{"formula": "tetragonal LiLaBi2", "sg": "P4/nmm, No. 129", "xc": "DFT-PBEsol", "volume [Å³/atom]": 27.2}
{"formula": "HgLi3", "sg": "Fm-3m", "xc": "DFT-PBE", "volume [Å³/atom]": 17.7, "experiment": "volume = 17.65 Å³/atom (diffraction)"}
{"formula": "corundum-type Ti2O3", "sg": "R-3c", "xc": "DFT-PBEsol", "volume [Å³/atom]": 10.2, "experiment": "volume = 10.53 Å³/atom (diffraction)"}
{"formula": "Al2PSb", "sg": "Pm", "xc": "PET-MAD-S 1.6 (machine-learned potential)", "volume [Å³/atom]": 24.6}
{"formula": "tetragonal RuPd", "sg": "P4/mmm, No. 123", "xc": "DFT-PBEsol", "volume [Å³/atom]": 13.9}
{"formula": "tetragonal TiHfCN", "sg": "P4/mmm, No. 123", "xc": "DFT-PBE", "volume [Å³/atom]": 11.2}
{"formula": "BiSbSTe2", "sg": "R3m", "xc": "DFT (LDA)", "volume [Å³/atom]": 28.4}
{"formula": "triclinic NaAg4Cl5", "sg": "P-1, No. 2", "xc": "GFN1-xTB (tight binding)", "volume [Å³/atom]": 20.7}